LDA run on BiNbBr8 [C2/m], +0.75% biaxial strain in the (001) plane finished: strain energy = 0.503 meV atom⁻¹, average in-plane normal stress (+ tensile, − compressive) = 0.372 GPa
PET-OMat-S (machine-learned potential) run on lanthanum oxyselenide (La2O2Se) [P-3m1], -2% biaxial strain in the (0001) plane finished: strain energy = 8.796 meV atom⁻¹, average in-plane normal stress (+ tensile, − compressive) = -3.463 GPa
PBEsol run on iron monoarsenide (FeAs) [F-43m] finished: D(E) averaged from about 0.2 eV below to about 0.2 eV above E_F = 0.794 states/eV per atom, mean Fermi velocity ⟨v_F⟩ = 3.576 10⁵ m/s
PBEsol run on ordered Ge0.2Si0.8C [Imm2], at 4 GPa finished: volume = 10.5 Å³/atom
PET-OMAD-S (machine-learned potential) run on barium titanium oxide (BaTiO3) [Amm2], -1% biaxial strain in the (001) plane finished: volume = 12.6 Å³/atom [expt.: unstrained BaTiO3 (Amm2): volume 12.85 Å³/atom (diffraction)]
PBE+D3(BJ) run on titanic chloride (TiCl4) [P2/c] finished: volume = 24.8 Å³/atom [expt.: TiCl4 (P21/c): volume 29.62 Å³/atom (150 K, diffraction)]
PBEsol run on cupric sulfide (CuS) [P42/mmc], +1% biaxial strain in the (001) plane finished: D(E) averaged from about 0.2 eV below to about 0.2 eV above E_F = 0.381 states/eV per atom, mean Fermi velocity ⟨v_F⟩ = 6.408 10⁵ m/s, strain energy = 0.581 meV atom⁻¹
r²SCAN+D3(BJ) run on ordered Zr0.5Ti0.5Cl4 [P2], +1.5% biaxial strain in the (001) plane finished: calculated band gap = 2.74 eV
WC run on Fe2Ni [I4/mmm], started as I4/mmm finished: E_form = -0.01 eV atom⁻¹
vdW-DF-cx run on Al3As2Sb [P3m1] (remark: without LO-TO splitting) finished: maximum zone-center phonon frequency (no LO-TO splitting) = 370 cm-1
PET-MAD-S 1.6 (machine-learned potential) run on ordered Hf0.5Zr0.5N [P-3m1], P-3m1 order with 12% unlike pairs finished: energy difference ΔE with respect to the P3m1 ordered configuration = 7.905 meV atom⁻¹
PBEsol run on YGa2 [P6/mmm] finished: D(E) averaged from about 0.2 eV below to about 0.2 eV above E_F = 0.415 states/eV per atom, mean Fermi velocity ⟨v_F⟩ = 6.362 10⁵ m/s
PBE run on ordered HfS1.75Se0.25 [R3m] finished: calculated density = 5.918 g/cc, mean NN distance = 2.571 Å, a = 7.415 Å, average of the 6 shortest interatomic distances from the Hf site = 2.577 Å
MACE-MPA-0 (machine-learned potential) run on ordered Al0.75In0.25 [Pm-3m], +1.5% biaxial strain in the (111) plane finished: strain energy = 1.412 meV atom⁻¹, average in-plane normal stress (+ tensile, − compressive) = 0.743 GPa
PBE run on In4PAsSb2 [R3m] finished: E_form = -0.14 eV atom⁻¹
PBEsol run on TiSiC2 [P63mc], at 5 GPa finished: volume = 11.2 Å³/atom
HSE06@PBE run on Ba4Hf3ZrO10S2 [P4mm], +1% biaxial strain in the (001) plane finished: calculated band gap = 3.51 eV
GW (G0W0 from PBE) run on tetragonal lead titanium oxide, +1.6% biaxial strain in the (001) plane, other dimensions held finished: calculated band gap = 3.28 eV
PBE+U run on MgAgCrF6 [P321] finished: net magnetic moment μ = 0.33 Bohr magnetons per atom
PBEsol run on metallic rhodium (Rh) [Fm-3m], at 7.5 GPa finished: D(E) averaged from about 0.2 eV below to about 0.2 eV above E_F = 1.205 states/eV per atom, mean Fermi velocity ⟨v_F⟩ = 6.462 10⁵ m/s, melting temperature T_m = 2493 K [expt.: Rh (fcc, Fm-3m) at ambient pressure: melting point 1964 °C, or 2237 K]
LDA run on SnCdO2 [P21/m] finished: volume = 16.5 Å³/atom
r²SCAN+D3(BJ) run on B2 SrCd finished: volume = 32.1 Å³/atom [expt.: volume 32.07 Å³/atom (diffraction)]
LAK run on Sn3SSe5 [R3] finished: electron effective mass m* = 0.31 m₀
PBE run on LiBeP [P4/nmm], +0.5% biaxial strain in the (001) plane finished: a = 3.623 Å, c-axis lattice parameter = 5.982 Å, calculated density = 1.984 g/cc, mean NN distance = 2.346 Å, shortest P nearest-neighbour distance = 2.233 Å, maximum first-shell bond length around phosphorus = 2.233 Å [expt.: unstrained LiBeP (anti-PbFCl type, P4/nmm): density 1.98 g/cm³; unstrained LiBeP (P4/nmm): a = 3.617, c = 6.032 Å]
PBEsol run on ordered In0.5Al0.5N [Pmc21] finished: volume = 12.8 Å³/atom
PBE run on Ca2SbPO6 [Fm-3m] finished: volume = 12.2 Å³/atom
PBEsol run on La3FeAl2O9 [P4/mmm], at 4 GPa finished: volume = 10.7 Å³/atom
HSE06@PBE run on open-framework Si (Si24) [Cmcm], +1.5% biaxial strain in the (100) plane finished: calculated band gap = 1.09 eV [expt.: unstrained Si (open-framework Si24, Cmcm): band gap 1.3 eV (quasidirect)]
r2SCAN run on W2Mo2Se3STe4, nanosheet, +1.5% biaxial strain in its plane finished: calculated band gap = 1.09 eV
SCAN run on TiAl3-type VPt3 finished: net magnetic moment μ = 0.25 Bohr magnetons per atom [expt.: saturation moment per atom 0.025 μB (4.2 K, high-field magnetization to 150 kOe)]
TPSS run on ThOs2Si2 [I4/mmm], +3% uniaxial strain along [001] finished: D(E) averaged from about 0.2 eV below to about 0.2 eV above E_F = 0.539 states/eV per atom
r²SCAN+rVV10 run on WMoS2Te2 [P-6m2], -1.6% biaxial strain in the (0001) plane finished: lowest zone-center optical phonon frequency (negative if imaginary) = 28.32 cm-1